Simulation summary

1. fcc indium: PBEsol average volume per atom 25.6 Å³ per atom; vs lab value: In (I4/mmm): volume = 25.49 Å³/atom (diffraction)
2. TiTa5Al2C4 (P3m1, No. 156), -1.6% [11-20] uniaxial strain: LDA average volume per atom 12.7 Å³ per atom
3. Au3Pd2Cu2Al2 (P3m1, No. 156), +1.5% [0001] uniaxial strain: EAM (force field) average volume per atom 15.7 Å³ per atom
4. dicobalt phosphide (Co2P) (Fm-3m, No. 225): PBE average volume per atom 11.5 Å³ per atom; vs lab value: Co2P (Pnma): volume = 10.92 Å³/atom (diffraction)
5. NbGe3 (Pm-3n, No. 223): PBE average volume per atom 17.3 Å³ per atom
6. Zr3CN2 (P-3m1): PBEsol average volume per atom 12.1 Å³ per atom
7. HfMoN2 (P-3m1): PBE average volume per atom 11.0 Å³ per atom
8. gallium antimonide (GaSb), +1.6% biaxial strain parallel to (110): MACE-MPA-0+D3(BJ) (machine-learned potential) average volume per atom 29.3 Å³ per atom
9. Cr3NiAl2C (Fd-3m, No. 227): PBE average volume per atom 11.4 Å³ per atom
10. CoNiCu (Cm, No. 8), -2% [010] uniaxial strain: MACE-MPA-0 (machine-learned potential) average volume per atom 11.2 Å³ per atom
11. Ti9Nb (P-6m2, No. 187), external pressure of 5 GPa: GFN1-xTB (tight binding) average volume per atom 16.7 Å³ per atom
12. rutile SnO2 (P42/mnm), +1.5% biaxial strain in the (001) plane: rigid-ion Morse (force field) average volume per atom 12.2 Å³ per atom; vs lab value: unstrained SnO2 (P42/mnm): volume = 11.92 Å³/atom (diffraction)
13. NbWS4 (P-6m2), +1.5% biaxial strain in the (0001) plane: PBE+D3(BJ) average volume per atom 18.5 Å³ per atom
14. ordered Mg2Sn0.5Ge0.5 (P4/mmm, No. 123): PBEsol average volume per atom 23.4 Å³ per atom
15. Pb6SnS7 (R-3m), at 1.5 GPa: PBE average volume per atom 26.1 Å³ per atom
16. Ag3AuI4 (P3m1, No. 156), -1% biaxial strain parallel to (0001): PBE+D3(BJ) average volume per atom 30.3 Å³ per atom
17. gamma-silicon nitride, +0.8% biaxial strain parallel to (001): PET-OMat-S (machine-learned potential) average volume per atom 8.5 Å³ per atom; vs lab value: unstrained Si3N4 (P63/m): volume = 10.40 Å³/atom (295 K, diffraction)
18. RbYAl8 (C2/m, No. 12), +1.5% biaxial strain parallel to (010): PET-OMat-S (machine-learned potential) average volume per atom 22.3 Å³ per atom
19. Al3P2As (Pmm2, No. 25): GFN1-xTB (tight binding) average volume per atom 21.4 Å³ per atom
20. AlMo (Cmmm, No. 65): PBEsol average volume per atom 15.0 Å³ per atom
21. Mg2Cd (Cmcm, No. 63), +2.4% [010] uniaxial strain: MACE-MPA-0 (machine-learned potential) average volume per atom 22.2 Å³ per atom
22. ordered Sn0.2Si0.8C (R3m, No. 160): SevenNet-l3i5 (machine-learned potential) average volume per atom 11.6 Å³ per atom
23. WSTe (R3m): r2SCAN+rVV10 average volume per atom 21.4 Å³ per atom
24. Mg2AuAg (Fm-3m, No. 225), +3% biaxial strain parallel to (111): revPBE average volume per atom 19.6 Å³ per atom